Calculated properties

When Si2 Sn1 (No. 119) (-1% biaxial strain in the (001) plane) is calculated with LDA, the mean atomic volume is 23.9 Å³/atom.
We ran PBEsol on Ba1 S3 Sn1 (No. 12) and found that its mean atomic volume is 25.1 Å³/atom.
When Ag4 Ni1 Rh1 (No. 47) is calculated with PBEsol, the mean atomic volume is 15.1 Å³/atom.
When Al4 Hf1 Ni5 (No. 123) is calculated with MACE-MPA-0 (machine-learned potential), the mean atomic volume is 12.8 Å³/atom.
When Ge1 Si4 (No. 119) (at 0.5 GPa) is calculated with HSE06, the mean atomic volume is 20.5 Å³/atom.
When K1 Na1 P2 Zn2 (No. 99) is calculated with r2SCAN, the mean atomic volume is 21.1 Å³/atom.
We ran PET-MAD-S 1.6 (machine-learned potential) on Ag1 Au1 Ge1 Te4 Zn1 (No. 82) and found that its mean atomic volume is 30.3 Å³/atom.
Experiment gives Cu2HgSnSe4 (I-42m) a volume of 24.25 Å³/atom (diffraction). We ran PBEsol on stannite Cu2HgSnSe4 (No. 121) and found that its mean atomic volume is 24.1 Å³/atom.
When Br6 Ge1 Pb1 Rb2 (No. 148) (at 3 GPa) is calculated with SevenNet-l3i5 (machine-learned potential), the mean atomic volume is 32.8 Å³/atom.
When Si5 Sn1 (No. 44) (-3% uniaxial strain along [001]) is calculated with r2SCAN, the mean atomic volume is 21.9 Å³/atom.
We ran PBEsol on FeRuSi8 (Cmmm) and found that its mean atomic volume is 14.7 Å³/atom.
When Cl4 Cs1 K2 Tl1 (No. 10) (+0.8% biaxial strain in the (001) plane) is calculated with PBEsol, the mean atomic volume is 33.5 Å³/atom.
When Au1 Ga1 Mg6 (No. 139) is calculated with PBEsol, the mean atomic volume is 19.9 Å³/atom.
When Au4 K2 Rb2 S1 Se3 (No. 44) is calculated with PBEsol, the mean atomic volume is 30.1 Å³/atom.
We ran r2SCAN on Ir1 Rh1 Sb2 Ti2 (No. 115) and found that its mean atomic volume is 19.1 Å³/atom.
When Ba1 Rh1 Zn2 (No. 166) is calculated with MACE-MPA-0 (machine-learned potential), the mean atomic volume is 24.2 Å³/atom.
We ran r2SCAN on ZnGa2HfN4 (I-42m) and found that its mean atomic volume is 12.4 Å³/atom.
Experiment gives unstrained Au3 Cu1 (Pm-3m) a volume of 15.58 Å³/atom (diffraction). We ran r2SCAN on Au3 Cu1 (No. 221) (+1% biaxial strain in the (110) plane) and found that its mean atomic volume is 16.2 Å³/atom.
When Cu2S (P43212) is measured, the volume is 15.02 Å³/atom (diffraction). We ran LDA on Cu2S (Cmcm) and found that its mean atomic volume is 15.1 Å³/atom.
When Sr2CaAu (Amm2) is calculated with PBEsol, the mean atomic volume is 38.2 Å³/atom.
We ran HISS on monoclinic Cu2GeS3 (+1.6% uniaxial strain along [001]) and found that its mean atomic volume is 18.5 Å³/atom.
When C1 Ge13 (No. 119) is calculated with PET-OMAD-S (machine-learned potential), the mean atomic volume is 20.9 Å³/atom.
When Fe1 Ta2 V3 (No. 166) is calculated with PET-OMat-S (machine-learned potential), the mean atomic volume is 14.6 Å³/atom.
When B3 In2 N5 (No. 119) is calculated with LDA, the mean atomic volume is 8.8 Å³/atom.
We ran LDA on Al3 As2 B1 P2 (No. 25) and found that its mean atomic volume is 18.8 Å³/atom.
When C1 Si1 Ta2 (No. 26) is calculated with PBEsol, the mean atomic volume is 13.7 Å³/atom.
When Cd1 O4 Sc2 (No. 160) is calculated with PBEsol, the mean atomic volume is 13.1 Å³/atom.
We ran HSE06 on As3 Cd1 Mg1 Sb1 Si2 (No. 1) and found that its mean atomic volume is 25.2 Å³/atom.
When Au5 Pt1 (No. 123) is calculated with EAM (force field), the mean atomic volume is 16.7 Å³/atom.
When Hf2 Ir6 Pt3 Zr1 (No. 12) is calculated with PBEsol, the mean atomic volume is 15.3 Å³/atom.
We ran HSE06 on Ga1 Pt2 Ti1 (No. 194) and found that its mean atomic volume is 15.9 Å³/atom.
Measurements on unstrained C (Fd-3m) find a volume of 5.67 Å³/atom (323 K, diffraction). When cubic diamond (C) (+3% biaxial strain in the (110) plane) is calculated with r2SCAN, the mean atomic volume is 6.0 Å³/atom.